We ran PBE+D3(BJ) on a nanosheet of hexagonal gallium selenide (P-6m2) (3-layer slab) and found that its CBM depth below vacuum is 4.0 eV. When GaSe (phase not stated) is measured, the electron affinity is 3.35 eV.
We ran PET-OMat-S (machine-learned potential) on As substituting for Ge (site 5 of 6) in trigonal ordered Si0.5Ge0.5 (P3m1) (site fraction 1/18) and found that its substitution energy is 0.3 eV.
When a (100)-cut slab of vanadium dioxide (t ≈ 9 Å, outermost O atoms replaced with Se) is calculated with DFT (PBE), the density of states within about 0.2 eV of the Fermi energy is 0.467 states/eV per atom, the spin polarisation near the Fermi level is 72.17 % and the maximum atom-resolved spin moment is 1.069 μ_B.
We ran DFT-LDA on a nanosheet of orthorhombic ordered SnS0.5Se0.5 (Amm2) (4-layer slab) (remark: doubtful) and found that its CBM depth below vacuum is 3.8 eV.
We ran r2SCAN meta-GGA on a neutral Cd vacancy in MgCd2ZnS2O2 (Amm2) (32-atom cell) and found that its net μ_spin per cell is 2 μ_B and its maximum atom-resolved spin moment is 0.276 μ_B.
We ran DFT (PBE) on Si3Ge2C3 (Cmm2) and found that its highest zone-center phonon frequency of the computed cell is 666.1 cm-1 and its enthalpy of mixing ΔH_mix from the P-43m end members Si5C3 and Ge5C3 is 24.44 meV per atom.
When cubic tellurium (Pm-3m) is calculated with DFT (PBE), the density of states within about 0.2 eV of the Fermi energy is 0.575 states/eV per atom and the average Fermi velocity is 15.55 10⁵ m/s.
We ran DFT-LDA on cubic strontium platinum oxide (SrPt3O4) (Pm-3n) and found that its density of states within about 0.4 eV of the Fermi energy is 0.228 states/eV per atom.
We ran PBEsol+D3(BJ) on a neutral H interstitial defect in SOD-magnesium oxide (Mg-rich environment, 24 atoms per supercell) and found that its defect formation energy is 1.9 eV.
We ran PET-OMat-S (machine-learned potential) on tetragonal Ir-Mn compound IrMn (P4/mmm) and found that its atomic volume is 13 Å³/atom. Experiment gives it a volume of 13.53 Å³/atom (diffraction).
We ran DFT (PBE) on the (101) surface plane of tetragonal bismuth oxyselenide (I4/mmm) (d_slab = 7.4 Å) (remark: doubtful: it includes the strain energy of another functional's geometry) and found that its surface energy γ is 0.5 J/m².
When orthorhombic ordered PdGe0.5Si0.5 (Pmc21) is calculated with PET-OMAD-S (machine-learned potential), the atomic volume is 15 Å³/atom.
We ran DFT-LDA on orthorhombic hafnium cobalt nickel silicide (Hf2CoNi3Si4) (C222) (remark: doubtful: it includes the strain energy of another functional's geometry) and found that its formation energy per atom is -0.8 eV per atom.
When the (010) surface plane of orthorhombic tantala (Pmmn) (d_slab = 6.6 Å) is calculated with DFT (PBE), the average nearest-neighbor distance is 1.927 angstrom, the geometric slab thickness excluding atomic radii is 4.568 angstrom and the shortest interatomic distance d_min is 1.888 angstrom.
We ran DFT (PBEsol) on copper and found that its density of states within about 0.2 eV of the Fermi energy is 0.296 states/eV per atom and its average Fermi velocity is 10.98 10⁵ m/s.
When the (100) surface plane of t-zirconium dioxide (d_slab = 5.4 Å) is calculated with r2SCAN meta-GGA, the theoretical direct band gap is 3.079 eV. When ZrO2 (tetragonal, P42/nmc) is measured, the smallest direct gap is 5.87 eV (film, nanostructure, 5 nm layers in Al2O3 nanolaminate, Al2O3 absorption subtracted, optical transmission and reflection).
We ran PET-MAD-S 1.6 (machine-learned potential) on the (010) surface plane of orthorhombic tin hafnium sulfide (SnHfS3) (Pnma) (d_slab = 3.7 Å) and found that its surface energy γ is 0.4 J/m².
When trigonal sodium silver copper chloride (Na2AgCu3Cl6) (P31m) is calculated with PET-OMat-S (machine-learned potential), the atomic volume is 24 Å³/atom.
When the (11-20) surface plane of rhombohedral bismuth antimonide (R3m) (d_slab = 6.7 Å) is calculated with PBEsol+D3, the CBM depth below vacuum is 4.5 eV.
We ran DFT (PBEsol) on rutile germania and found that its a-axis length is 4.430 angstrom and its lattice constant c is 2.886 angstrom. In experiments on it, a = 4.397, c = 2.863 Å (diffraction).
When monoclinic Au-Ag compound Au5Ag (C2/m) is calculated with DFT (PBEsol), the shortest interatomic distance d_min is 2.867 angstrom.
We ran r2SCAN meta-GGA on monoclinic Sc2TiSiO7 (Cm) and found that its conduction-band effective mass is 3.24 mₑ.
When a neutral Zr vacancy in a sheet of ZrTe5 (36-atom cell) is calculated with DFT (PBEsol), the work function is 4.8 eV.
When the (11-20) surface plane of rhombohedral Na4TlCl4Br (R-3m) (d_slab = 6.1 Å) is calculated with DFT (PBEsol), the surface energy γ is 0.3 J/m².